[MACE-MPA-0+D3(BJ) (machine-learned potential)] MoWSe4 (C2/m): average volume per atom = 20.6 A^3/atom
[PBE+D3(BJ)] HfZrSe2Te2 (Pm): average volume per atom = 26.4 A^3/atom
[PBE] CsKCl2 (P4/mmm): average volume per atom = 39.0 A^3/atom
[EAM (force field)] W2TaMo (Ama2): average volume per atom = 16.7 A^3/atom
[PBE] Sc4InN5 (Immm): average volume per atom = 11.8 A^3/atom
[PBEsol] GaScO3 (Cm): average volume per atom = 11.1 A^3/atom
[PBE+D3(BJ)] vacancy-ordered double perovskite Cs2TeCl6 (Fm-3m): average volume per atom = 32.3 A^3/atom; vs experiment: volume 31.65 Å³/atom (diffraction)
[Stillinger-Weber (force field)] Zn4SSeTe2 (Cm): average volume per atom = 24.9 A^3/atom
[PET-OMat-S (machine-learned potential)] Ga3As2Sb (Imm2): average volume per atom = 25.8 A^3/atom
[PBE] CdZn3S2Te2 (Cmm2): average volume per atom = 26.1 A^3/atom
[r2SCAN+rVV10] Cu2CdSnTe4 (Fmm2): average volume per atom = 29.7 A^3/atom
[PET-OMAD-S (machine-learned potential)] Ge4TeSe3 (R3m): average volume per atom = 23.5 A^3/atom